DFT results

r2SCAN meta-GGA run on TiHfCP (space group P4/mmm) finished: bulk modulus K = 176 GPa
PET-OMAD-S (machine-learned potential) run on w-BN (space group P6₃mc), P = 8 GPa finished: bulk modulus K = 404 GPa; vs lab value: BN (P63mc): bulk modulus 375 GPa (synchrotron powder diffraction in a diamond anvil cell to 66 GPa)
rev-vdW-DF2 run on graphite (C) (space group P63/mmc), +1.5% biaxial strain in the (0001) plane finished: bulk modulus K = 138 GPa; vs lab value: unstrained C (graphite, P63/mmc): bulk modulus 35.8 GPa (single crystal, 298 K, Reuss value from single-crystal elastic constants)
PET-OMat-S (machine-learned potential) run on TaRuRhCu (space group P4mm) finished: bulk modulus K = 216 GPa
GGA-PBEsol run on NbTaMo₂ (space group Cmmm) finished: bulk modulus K = 238 GPa
GGA-PBEsol run on Cs₂GeH₆ (space group Fm3̄m) finished: bulk modulus K = 18 GPa
GGA-PBEsol run on Cd₃SnSe₄ (space group P4/mmm) finished: bulk modulus K = 67 GPa
PET-OMAD-S (machine-learned potential) run on Pb3Se2Te (space group P-3m1) finished: bulk modulus K = 45 GPa